{"formula": "calcium tin fluoride (CaSnF₆)", "sg": "Fm3̄m", "xc": "HSE06 hybrid DFT", "calculated energy gap [eV]": 8.1}
{"formula": "CaMgSb", "sg": "I4/mmm", "xc": "HSE12s", "calculated energy gap [eV]": 0.0}
{"formula": "potassium cadmium tin sulfide (K₂CdSnS₄)", "sg": "I4̄2m", "case": "+0.5% isotropic strain within the (110) plane", "xc": "DFT-LDA", "calculated energy gap [eV]": 2.2, "experiment": "unstrained K2CdSnS4 (monoclinic): band gap = 2.2 eV"}
{"formula": "Ga₃SbAs₂", "sg": "I4̄m2", "xc": "HSE06 hybrid DFT", "calculated energy gap [eV]": 0.8}
{"formula": "B₅N₄As", "sg": "I4̄", "xc": "TASK", "calculated energy gap [eV]": 3.8}
{"formula": "indium arsenide (In₃As₂)", "sg": "R3̄m", "case": "using the Sc₃As₂ cell parameters", "xc": "r2SCAN meta-GGA", "calculated energy gap [eV]": 0.0}
{"formula": "Ru2GeSi", "sg": "Fm-3m", "xc": "HSE06 hybrid DFT", "calculated energy gap [eV]": 0.0, "experiment": "RuSi0.5Ge0.5 (alloy, P213): band gap = 0.2 eV (electrical transport)"}
{"formula": "CuAu-ordered CuInS₂", "sg": "P4̄m2", "case": "+1% isotropic strain within the (001) plane", "xc": "DFT (PBEsol)", "calculated energy gap [eV]": 0.0, "experiment": "unstrained CuInS2 (chalcopyrite, I-42d): band gap = 1.5 eV"}
{"formula": "BeCd2SSe2", "sg": "P3m1", "xc": "DFT-LDA", "calculated energy gap [eV]": 0.0}
{"formula": "ordered In₀.₂₅Al₀.₇₅P", "sg": "P3m1", "case": "under +4.5% shear between [0001] and [11̄00]", "xc": "HSE06 hybrid DFT", "calculated energy gap [eV]": 2.1}
{"formula": "Ti₂CoPtNi₂Zn₂", "sg": "C222", "xc": "revTPSS", "calculated energy gap [eV]": 0.0}
{"formula": "sodium gallium selenide (NaGaSe₂)", "sg": "I4̄2d", "xc": "B3LYP", "remark": "doubtful: it relaxed to a cell whose proportions differ from the given one's by over 8%", "calculated energy gap [eV]": 3.0}